Calculated properties

When KRbHgTe in F4̄3m is calculated with WC, the enthalpy of formation is -0.72 eV/atom. We ran PBEsol on PtPd₃Ge₂Si₂ in Amm2 and found that its density of electronic states g(E) within roughly 0.2 eV on either side of the Fermi level is 0.217 states/eV per atom, its Hill shear modulus is 56.14 GPa, its aggregate Young's modulus Y (VRH) is 151.1 GPa, its Poisson's ratio (Voigt–Reuss–Hill average) is 0.346, its polycrystalline P-wave velocity is 4.868 km s⁻¹ and its transverse wave speed c_T in a polycrystalline solid is 2.362 km s⁻¹. We ran LC-ωPBE on CsRbHCl in R3m (+1.6% biaxial strain in the (0001) plane) (remark: without LO-TO splitting) and found that its top zone-centre optical mode is 541 cm⁻¹. We ran PET-OMAD-S (machine-learned potential) on Ca2AuN in R3m and found that its enthalpy of formation is -0.80 eV/atom. We ran r2SCAN on ordered Cd₀.₅Zn₀.₅In₂O₄ in R3m and found that its lowest ω_opt(Γ) (< 0 if imaginary) is 80.83 cm⁻¹. When Sc₃Ag₂Zn in P4/mmm is calculated with HSE06, the bulk modulus K is 82 GPa. We ran r2SCAN on GeSi₂ in I4₁/amd (P = 0.5 GPa) and found that its ΔV/V is -0.554 %. When TiIrGe in F4̄3m is calculated with LAK, the enthalpy of formation is -0.76 eV/atom. We ran PET-OMAD-S (machine-learned potential) on ordered AlSb₀.₇₅As₀.₂₅ in R3̄m and found that its atomic volume is 21.7 Å³ per atom. When Na4Be4AsP3 in I4mm is calculated with r²SCAN+D4 (remark: without LO-TO splitting), the top zone-centre optical mode is 591 cm⁻¹. When ordered HfS₁.₅Se₀.₅ in C2/m is calculated with PET-MAD-S 1.6+D3(BJ) (machine-learned potential), the enthalpy of formation is -1.81 eV/atom. We ran PBEsol on Sc₄TiC₄ in I4/m and found that its density of electronic states g(E) within roughly 0.2 eV on either side of the Fermi level is 0.648 states/eV per atom, its Hill shear modulus is 77.88 GPa, its aggregate Young's modulus Y (VRH) is 195.7 GPa, its elastic modulus C11 is 232.7 GPa, its elastic modulus C12 is 79.67 GPa and its elastic modulus C13 is 71.65 GPa. When Fe3Sn (P63/mmc) is measured, the net moment is 1.7 μB/atom (at 2 K, by SQUID magnetometry, on a single crystal). We ran HSE12 on hexagonal Fe₃Sn and found that its total magnetic moment per atom is 2.24 μB/atom. We ran r2SCAN on Pb₇SSe₅Te in R3m (remark: doubtful) and found that its hole effective mass (harmonic mean over directions) is 0.141 m0. We ran HISS on In7P2As3Sb2 in R3m and found that its atomic volume is 28.8 Å³ per atom. We ran PET-MAD-S 1.6 (machine-learned potential) on MgZr₂Rh in P4mm and found that its elastic modulus C44 is 62.18 GPa, its Poisson's ratio (Voigt–Reuss–Hill average) is 0.281, its polycrystalline P-wave velocity is 4.570 km s⁻¹, its transverse wave speed c_T in a polycrystalline solid is 2.524 km s⁻¹ and its Debye temperature derived from elastic moduli is 310.0 K. When AuIn2 in Fm-3m (+0.5% biaxial strain in the (110) plane) is calculated with PBEsol (remark: without LO-TO splitting), the top zone-centre optical mode is 120 cm⁻¹. When Ag4Ge2Te5S in Cm is calculated with PBEsol, the transverse wave speed c_T in a polycrystalline solid is 1.542 km s⁻¹ and the Debye temperature derived from elastic moduli is 169.2 K. We ran r²SCAN+D3(BJ)-ATM on Al₂WO₆ in P3̄1m (under biaxial strain of -2.4% in the (0001) plane) and found that its atomic volume is 9.0 Å³ per atom. We ran mBJ on ZrTi2Pt3Si3 in P3m1 and found that its calculated smallest direct gap is 1.535 eV. We ran PBEsol on La₃Y₃InGa₂Ge₃ in C2 (+3% biaxial (001) strain at constant perpendicular cell length) and found that its lowest ω_opt(Γ) (< 0 if imaginary) is 63.45 cm⁻¹. We ran PET-OMat-S (machine-learned potential) on MnGeO₃ ilmenite and found that its lowest ω_opt(Γ) (< 0 if imaginary) is 144.9 cm⁻¹. When LuFClI in R3m is calculated with r²SCAN+D3(BJ), the lowest ω_opt(Γ) (< 0 if imaginary) is 81.17 cm⁻¹. When CdSc3Ag2 in P4/mmm is calculated with PET-MAD-S 1.6 (machine-learned potential), the bulk modulus K is 75 GPa. When La₂YFe₃Si₆ in C2/m is calculated with HSE06 (remark: without LO-TO splitting), the top zone-centre optical mode is 400 cm⁻¹. We ran PBEsol on Li2ScTlS2Se2 in P1 (-0.75% uniaxial strain along [010]) (remark: without LO-TO splitting) and found that its top zone-centre optical mode is 366 cm⁻¹. When TiPt2Cu in I4/mmm is calculated with SevenNet-0 (machine-learned potential), the bulk modulus K is 197 GPa. We ran r2SCAN on Zr₂TiPt₃GeSi₂ in Imm2 and found that its atomic volume is 18.5 Å³ per atom. When NiSb2 in Fm-3m (on the lattice of PtSb2) is calculated with r2SCAN, the average nearest-neighbour interatomic distance is 2.857 angstrom and the mean distance between the nickel site and the 8 closest atoms is 2.857 angstrom. We ran PBEsol on FrRbAg₂Te₂ in P3̄m1 and found that its electron effective mass is 0.06 m0. We ran LDA on Nb₃IrNi₂ in P4/mmm and found that its enthalpy of formation is -0.28 eV/atom. We ran GAM on Sn5SeTe4 in C2/m and found that its atomic volume is 35.1 Å³ per atom.